First-principles data

Crystal; Space group; System; expt.; Functional; Remark; Result
KFe2S3; Cmcm; -; -; DFT (r2SCAN); -; formation energy from the elements -0.91 eV atom⁻¹
In2AlAs3; I-4m2; -; -; DFT (r2SCAN); -; net magnetization 0.00 μ_B/atom
Sc2Rh3Au3; Pmmm; -; -; DFT (r2SCAN); -; formation energy from the elements -0.70 eV atom⁻¹
kagome Fe3Sn2; R-3m; double counting: fixed, bands: r2scan, kelvin: 300; -; r²SCAN+DMFT at 300 K with a fixed double counting, paramagnetic; -; "paramagnetic DMFT band gap 0.0 eV; largest long-lived local moment along one axis in paramagnetic DMFT 1.60 μB; largest unscreened (instantaneous) local moment along one axis within DMFT 2.27 μB"
Ca3MgO4; R-3m; -; -; DFT (r2SCAN); -; volume per atom 12.6 Å³ per atom
Fe6Ti4O15; P-1; -; -; r²SCAN+U; -; net magnetization 0.00 μ_B/atom
Zn4BeS5; I-4m2; -; -; hybrid DFT (HSE06); -; computed energy gap 3.81 eV
CrS; P63/mmc; -; -; DFT (r2SCAN); -; net magnetization 0.00 μ_B/atom
CuNbO3; C2/m; -; volume = 13.54 Å³/atom (diffraction); r²SCANh; -; volume per atom 13.7 Å³ per atom
AgGaTeSe; I212121; -; -; r²SCAN+rVV10; -; formation energy from the elements -0.39 eV atom⁻¹
CoRh2Se4; C2/m; -; -; DFT (r2SCAN); -; volume per atom 18.6 Å³ per atom
WSi; P213; (111) face; -; DFT (r2SCAN); -; γ_surf 2.50 J/m^2
β-nickel hydroxide; -; -; volume = 7.80 Å³/atom (293 K, diffraction); r²SCAN+U+rVV10; -; volume per atom 7.6 Å³ per atom
Fe5B2; C2/c; -; -; DFT (r2SCAN); -; formation energy from the elements -0.15 eV atom⁻¹
claudetite (arsenic trioxide); -; -; As2O3 (amorphous): shear modulus = 4.5 GPa, Young's modulus = 11.9 GPa; r²SCAN+rVV10; -; "modulus of rigidity (G) 16 GPa; elastic modulus (E) 38 GPa"
mercury chromium sulfide; Fd-3m; (100) face; -; DFT (r2SCAN); -; γ_surf 0.72 J/m^2
NaHoCl4; P-1; -; -; hybrid DFT (HSE06); 4f levels left out; computed minimum direct band gap 6.00 eV
MgNiSnO4; Imma; -; -; DFT (r2SCAN); -; net magnetization 0.00 μ_B/atom
silver molybdate; Fd-3m; -; -; DFT (r2SCAN); -; "modulus of rigidity (G) 11 GPa; elastic modulus (E) 32 GPa"
stannite Cu2HgSnTe4; -; -; -; DFT (r2SCAN); -; volume per atom 30.2 Å³ per atom
V2GaN; P63/mmc; no spin; -; DFT (r2SCAN); -; volume per atom 11.5 Å³ per atom
LaIn2Br5; Pnma; (101) face; -; DFT (r2SCAN); -; E_vac − E_VBM 5.84 eV
Mg2Cr3TiS8; R-3m; (01-12) surface; -; DFT (r2SCAN); may be polar; γ_surf 0.76 J/m^2
Na2Ni7O14; P-1; -; -; r²SCAN+U; -; "modulus of rigidity (G) 40 GPa; elastic modulus (E) 100 GPa"
SiC4H8Br4; P-421c; -; -; DFT (r2SCAN); -; "crystal density 2.50 g/cm^3; decomposition energy ΔE_d (compound minus competing phases) 275 meV/atom; atomization energy per atom 3.63 eV atom⁻¹"
Ba2Cu2O3; C2/m; -; -; hybrid DFT (HSE06); -; computed minimum direct band gap 3.63 eV
NiMnF6; R-3; start: r²SCAN; -; G0W0 from r²SCAN; -; "G0W0 quasiparticle band gap (r2SCAN starting point) 3.82 eV; spin-conserving E_g^dir (G0W0/r²SCAN) 4.26 eV; CBM exchange splitting ΔE_ex (G₀W₀/r²SCAN) 0.41 eV; quasiparticle spin splitting of the VB edge in r²SCAN-based G_0W_0 0.82 eV"
low quartz (silica); -; -; -; derived from diffusion Monte Carlo on cohesion (with LDA's fixed nodes) and from the RPA on formation and cohesion (on r²SCAN's orbitals); -; amount by which the random phase approximation underestimates the cohesive energy 0.38 eV atom⁻¹
Ti4AlSi7; I-4m2; (118) face; -; DFT (r2SCAN); -; γ_surf 1.76 J/m^2
C2N2; Pbca; -; -; diffusion Monte Carlo on cohesion (with LDA's fixed nodes); -; cohesive energy E_coh from diffusion quantum Monte Carlo 5.503 eV atom⁻¹
OsSbTe; P21/c; -; -; an optimally tuned hybrid (PBE-based, with a spin-orbit correction); -; computed direct–fundamental bandgap difference (optimally tuned hybrid functional) 0.29 eV
Ca3Bi2O; Pbam; (010) face; -; r²SCAN+rVV10; -; γ_surf 0.64 J/m^2